{"compound": "cubic diamond (carbon)", "system": "uniaxial [001] strain of +1.6%", "method": "PBEsol", "min. optical phonon freq. at Γ (imag. as negative) [cm^-1]": 1282, "Tr(κL)/3 at 300 K [W/m·K]": 2205, "phonon thermal conductivity perpendicular to the c-axis at 300 K [W/m·K]": 2204, "lattice thermal conductivity parallel to c (300 K) [W/m·K]": 2207, "isotopically pure lattice thermal conductivity κ_pure at 300 K, averaged over x, y and z [W/m·K]": 3058, "expt.": "unstrained C (Fd-3m): thermal conductivity 2200 W/(m K) (300 K); unstrained C (diamond, Fd-3m): thermal conductivity 21 W/(cm K), thermal conductivity 2000 W/(m K) (293 K)"}